[r²SCAN+D3(BJ)] ε-InSe (P-6m2): theoretical largest energy gap near the Fermi level = 0.823 eV, theoretical energy separation between the highest filled and lowest empty states = 0.823 eV [observed: band gap = 1.31 eV (4 K, near-band-edge photoluminescence peak)]
[r²SCAN] NiAgBi2 (P-3m1), (10-10) surface, 11.1 Å film: average distance from each atom to its closest neighbor = 2.690 Å, vertical distance between the film's topmost and bottommost nuclei = 9.735 Å, minimum nearest-neighbour distance = 2.644 Å
[rev-vdW-DF2] LaMnSi (P4/nmm): theoretical band gap = 0.00 eV
[HSE] titanium monofluoride, Cl replacing F (Cl_F) in a sheet, on 1 of 18 sublattice sites: near-Fermi-level density of states (DOS, window half-width ≈ 0.4 eV) = 0.269 states/eV per atom
[r²SCAN] BaCu3InS4 (Ama2), Ge replacing In (Ge_In), on 1 of 4 sublattice sites: energy of substitution = 1.78 eV
[EV93] CaYAgAl(110) (F-43m), 10.2 Å thick film: workfunction = 2.88 eV
[r²SCAN+D4] BaMgO2(100) (P4/nmm), 7.8 Å thick film: ionization energy = 4.10 eV
[r²SCAN] CaHf2Ni9 (R-3m): near-Fermi-level density of states (DOS, window half-width ≈ 0.4 eV) = 0.870 states/eV per atom, spin polarization P close to the Fermi level = -26.17 %, largest local magnetic moment (spin contribution) = 0.309 μ_B
[r²SCAN] La2Au2Ga (P4/mbm), Lu replacing La (Lu_La), on 1 of 12 sublattice sites: near-Fermi-level density of states (DOS, window half-width ≈ 0.4 eV) = 0.657 states/eV per atom
[MACE-MPA-0 (machine-learned potential)] V7Sn (I4/mmm): formation energy per atom = -0.04 eV atom⁻¹
[HSE] CdAl4P4Se (R3m), neutral P vacancy (site 3 of 4), 40-atom cell, from the pure elements (remark: doubtful: it includes the strain energy of another functional's geometry): formation enthalpy = 4.50 eV
[optB88-vdW] famatinite Cu3SbS4 (I-42m), Mn substituting for Sb, 1 in 4: near-Fermi-level density of states (DOS, window half-width ≈ 0.4 eV) = 0.413 states/eV per atom, spin polarization P close to the Fermi level = 13.76 %, total spin magnetic moment of the cell = 2.39 μ_B, largest local magnetic moment (spin contribution) = 3.146 μ_B
[HSE] h-gallium telluride: theoretical largest energy gap near the Fermi level = 0.898 eV, theoretical energy separation between the highest filled and lowest empty states = 0.898 eV [observed: GaTe (P63/mmc): smallest direct gap = 1.45 eV (film, optical transmission)]
[MS-PBEl] ZrW2CrMo2N6 (P312) (remark: doubtful: the cell and its end members may not have kept one structure): energy of mixing ΔE_mix (reference states: ZrW2Mo3N6 and ZrW2Cr3N6, both in space group P312) = 29.04 meV/atom
[GGA-PBEsol] RbNbAsO5Cl(100) (P4/nmm), 10.0 Å thick film: theoretical band gap = 3.09 eV
[HSE12s] anatase-type TaNO, neutral Ta vacancy (V_Ta), 30 atoms per supercell: theoretical largest energy gap near the Fermi level = 2.140 eV, theoretical energy separation between the highest filled and lowest empty states = 2.140 eV, total spin magnetic moment of the cell = 3 μ_B, largest local magnetic moment (spin contribution) = 1.548 μ_B [observed: undoped TaNO (P21/c): band gap = 2.29 eV]
[HSE] MgLa2HfO6 (P21/c): theoretical largest energy gap near the Fermi level = 6.193 eV, theoretical energy separation between the highest filled and lowest empty states = 6.193 eV
[r²SCAN] CaAl3Ge (P1), Sr replacing Ca (Sr_Ca), on 1 of 5 sublattice sites (remark: doubtful: it includes the strain energy of another functional's geometry): energy of substitution = -0.18 eV
[r²SCAN] BaScAuSe3 (P21/m), (010) surface, 6.1 Å film: γ_surf = 0.60 J/m2
[optB86b-vdW] MgAu2Ga (P63/mmc): near-Fermi-level density of states (DOS, window half-width ≈ 0.4 eV) = 0.220 states/eV per atom
[HSE] HfMoGa6 (P4/mmm), Ti substituting for Hf, 1 in 4: near-Fermi-level density of states (DOS, window half-width ≈ 0.4 eV) = 0.258 states/eV per atom
[HSE] Fe2Pd5(001) (C2/c), 3.5 Å thick film: workfunction = 4.32 eV
[rMS-RPBEl] SrRuSi3 (I4mm), Al replacing Si (Al_Si) (4-fold site), on 1 of 27 sublattice sites: near-Fermi-level density of states (DOS, window half-width ≈ 0.4 eV) = 0.488 states/eV per atom
[LAK] Zr2MoB6 (P6/mmm), neutral Zr vacancy (V_Zr), 27-atom cell, μi = μi(pure element) (remark: doubtful: it includes the strain energy of another functional's geometry): formation enthalpy = 3.22 eV
[MACE-MPA-0 (machine-learned potential)] MnNi4Si4Ge2 (C2): volume = 14.1 Å3/atom
[r²SCAN] AgTlO2(11-20) (R-3m), 5.1 Å thick film: γ_surf = 0.63 J/m2
[HISS+SOC] MgCd2S2Te(11-20) (P3m1), 8.5 Å thick film (remark: doubtful: it includes the strain energy of another functional's geometry): γ_surf = 0.33 J/m2
[SCAN] NaBa3Ta2O9 (P-3m1), neutral Na-on-Ba antisite defect (Na_Ba) (site 1 of 2), 30 atoms per supercell: near-Fermi-level density of states (DOS, window half-width ≈ 0.4 eV) = 0.683 states/eV per atom
[r²SCAN] TiRu2Pt2Al3(110) (P4mm), 6.5 Å thick film: near-Fermi-level density of states (DOS, window half-width ≈ 0.2 eV) = 0.389 states/eV per atom
[GGA-PBEsol] KLiTlSb (R3m), (11-20) surface, 7.1 Å film: theoretical band gap = 0.21 eV
[GGA-PBEsol] K2AuCoO4 (Amm2): G_Hill = 16.29 GPa, Hill-averaged Young's modulus = 42.42 GPa, largest local magnetic moment (spin contribution) = 1.464 μ_B, Hill-averaged Poisson ratio = 0.302, longitudinal acoustic velocity (polycrystalline average) = 3.575 km/s, polycrystalline transverse sound velocity = 1.904 km/s
[GGA-PBEsol] KAlS2 (C2/c): volume = 26.2 Å3/atom